r2SCAN meta-GGA run on NaSiBO4 in P6_3 finished: volume per atom = 10.2 Å3/atom; vs expt.: volume 10.25 Å³/atom (diffraction)
r2SCAN meta-GGA run on Pd6ZnBi in P4/mmm finished: volume per atom = 15.9 Å3/atom
r2SCAN meta-GGA run on ScCoZn in P-62m finished: volume per atom = 15.3 Å3/atom
r2SCAN meta-GGA run on RuRh2Pt in C2/m finished: volume per atom = 14.0 Å3/atom
r2SCAN meta-GGA run on SrCaAl2 in Amm2 finished: volume per atom = 31.4 Å3/atom
r2SCAN+rVV10 run on C35H27N3O2 in C2 finished: volume per atom = 9.7 Å3/atom
r2SCAN+U run on FeSn2F11 in Ibam finished: volume per atom = 12.9 Å3/atom
r2SCAN+rVV10 run on Tl3YNp2Te6 in C2/m finished: volume per atom = 35.2 Å3/atom
r2SCAN meta-GGA run on YCoB4 in Pbam finished: volume per atom = 9.5 Å3/atom
r2SCAN meta-GGA run on V6FeIr in Amm2 finished: volume per atom = 13.0 Å3/atom
r2SCAN meta-GGA run on Ca3Ga5Al6 in Pmmn finished: volume per atom = 20.4 Å3/atom
r2SCAN meta-GGA run on NaCuMnSe2 in P3m1 finished: volume per atom = 20.8 Å3/atom
r2SCAN meta-GGA run on SrMgAl in Imma finished: volume per atom = 27.0 Å3/atom
r2SCAN meta-GGA run on Ag6ZnAl2 in C2/c finished: volume per atom = 16.4 Å3/atom
r2SCAN meta-GGA run on Mg4Rh3 in I4/mmm finished: volume per atom = 15.7 Å3/atom
r2SCAN+U run on Na4PuO4(OH)3·2H2O in P-1 finished: volume per atom = 10.9 Å3/atom; vs expt.: volume 11.02 Å³/atom (100 K, diffraction)